{"formula": "ZrTiN2", "sg": "R-3m", "xc": "r2SCAN meta-GGA", "energy of formation [eV per atom]": -1.93}
{"formula": "L10 FeNi", "sg": "P4/mmm, No. 123", "case": "biaxially strained by -2% in the (001) plane", "xc": "DFT (PBEsol)", "remark": "doubtful", "energy relative to the unstrained cell [meV/atom]": 7.801}
{"formula": "CSi3", "sg": "P-4m2, No. 115", "case": "at p = 3 GPa", "xc": "DFT-LDA", "density of states at the Fermi level [states/eV per atom]": 0.127}
{"formula": "InGaAl2O6", "sg": "R3, No. 146", "case": "biaxially strained by -1.2% in the (0001) plane", "xc": "DFT (PBE)", "remark": "doubtful", "hole mass (harmonic mean over directions) [m_e]": 1.661}
{"formula": "TaPbSe2", "sg": "P-6m2, No. 187", "case": "-2% strain applied along the [11-20] axis", "xc": "r2SCAN meta-GGA", "volume [Å³ per atom]": 24.2, "lab value": "unstrained TaPbSe2 (P-6m2): volume = 23.96 Å³/atom (diffraction)"}
{"formula": "rock-salt PbSe", "xc": "DFT (PBE)", "lattice constant a [Å]": 6.218, "density [g/cm³]": 7.905, "mean distance to the nearest neighbour [Å]": 3.109, "lab value": "a = 6.127 Å (NaCl type, 300 K), density = 8.1 g/cm³ (300 K)"}
{"formula": "MnGeO4", "sg": "Cmmm, No. 65", "xc": "DFT (PBE)", "mean electron mass [electron masses]": 0.44}
{"formula": "wurtzite CdS", "xc": "DFT-LDA", "energy of formation [eV per atom]": -0.68, "lab value": "formation enthalpy = -161.9 kJ/mol (hexagonal)"}
{"formula": "In4GaAlAs6", "sg": "Cm, No. 8", "xc": "r2SCAN meta-GGA", "volume [Å³ per atom]": 26.5}
{"formula": "HgBiS2", "sg": "P3m1", "xc": "DFT-LDA", "density of states within about 0.2 eV of the Fermi level [states/eV per atom]": 0.418, "mean Fermi velocity [10⁵ m/s]": 4.356}
{"formula": "schuetteite (Hg3SO6)", "sg": "P3121, No. 152", "case": "biaxially strained by +2.4% in the (0001) plane", "xc": "rev-vdW-DF2", "volume [Å³ per atom]": 15.2, "lab value": "unstrained Hg3SO6 (P31): volume = 14.37 Å³/atom (diffraction)"}
{"formula": "Ga4Sb3P", "sg": "P-43m, No. 215", "xc": "r2SCAN meta-GGA", "shear modulus (Hill average) [GPa]": 39.28, "Young's modulus (Hill average) [GPa]": 97.08, "elastic constant C11 [GPa]": 99.89, "elastic constant C12 [GPa]": 41.87, "elastic constant C44 [GPa]": 48.12}
{"formula": "PtPdSi", "sg": "I-4m2, No. 119", "xc": "DFT (PBEsol)", "density [g/cm³]": 11.97, "mean distance to the nearest neighbour [Å]": 2.458, "lattice constant a [Å]": 4.043, "lattice constant c [Å]": 5.594, "mean distance from the Pd site to its 4 nearest neighbours [Å]": 2.458}
{"formula": "LaCuTi2O6", "sg": "P4/mmm", "xc": "revPBE", "theoretical smallest direct gap [eV]": 1.266}
{"formula": "α-GaN", "xc": "PET-MAD-S 1.6 (machine-learned potential)", "volume [Å³ per atom]": 11.4, "lab value": "volume = 11.52 Å³/atom (diffraction)"}
{"formula": "B2 CoFe", "sg": "Pm-3m", "case": "-2% biaxial strain in the (001) plane", "xc": "MEAM (force field)", "remark": "without LO-TO splitting", "top optical phonon [cm⁻¹]": 296}
{"formula": "ZnB2CSi", "sg": "Pmn21, No. 31", "case": "at p = 6 GPa", "xc": "PET-OMat-S (machine-learned potential)", "remark": "doubtful: it relaxed to a cell whose proportions differ from the given one's by over 8%", "volume [Å³ per atom]": 11.7}
{"formula": "Bi2Se2Te", "case": "atomically thin sheet, isotropic in-plane strain of -0.8%", "xc": "HSE06@PBE", "theoretical smallest direct gap [eV]": 1.982}
{"formula": "LaAlP2", "sg": "P3m1", "xc": "DFT (PBEsol)", "remark": "doubtful", "mean electronic relative permittivity": 11.38, "long-wavelength refractive index (mean over directions)": 3.373}
{"formula": "SnGe3", "sg": "P-4m2, No. 115", "case": "+1% strain applied along the [110] axis", "xc": "r2SCAN meta-GGA", "density of states within about 0.2 eV of the Fermi level [states/eV per atom]": 0.027}
{"formula": "IrCuAl4", "sg": "I422, No. 97", "xc": "DFT-LDA", "density of states within about 0.2 eV of the Fermi level [states/eV per atom]": 0.390}
{"formula": "CdSiN2", "sg": "P-6m2", "case": "on the lattice of ZnSiN2", "xc": "DFT (PBE)", "mean distance to the nearest neighbour [Å]": 1.935, "mean distance from the Cd site to its 5 nearest neighbours [Å]": 2.012}
{"formula": "Ni4GeSi3", "sg": "Pm, No. 6", "case": "+1.5% strain along [100], no Poisson relaxation", "xc": "GFN1-xTB (tight binding)", "remark": "doubtful: it relaxed to a cell whose proportions differ from the given one's by over 8%", "energy relative to the unstrained cell [meV/atom]": 1.612, "uniaxial stress, positive in tension [GPa]": 2.107}
{"formula": "ScAlPAs", "sg": "Cc, No. 9", "xc": "DFT (PBEsol)", "hole mass (harmonic mean over directions) [m_e]": 1.140}